{"formula": "Cd3MgSSe3", "sg": "P3m1", "case": "-1.5% biaxial strain parallel to (0001)", "xc": "r2SCAN meta-GGA", "calculated minimum vertical band gap [eV]": 1.486}
{"formula": "L12 Ni3Ge", "sg": "Pm-3m", "case": "on the lattice of Mn3Ge", "xc": "DFT-LDA", "calculated band-gap energy [eV]": 0.00}
{"formula": "bromellite (BeO)", "case": "-2.4% uniaxial deformation along [1-100]", "xc": "HSE12s", "calculated minimum vertical band gap [eV]": 10.13, "experiment": "unstrained BeO (P63mc): band gap = 10.4 eV"}
{"formula": "AlB2-type CrB2", "xc": "PET-OMat-S (machine-learned potential)", "bulk modulus [GPa]": 271, "experiment": "bulk modulus = 240.2 GPa (single crystal, 300 K, rectangular parallelepiped resonance)"}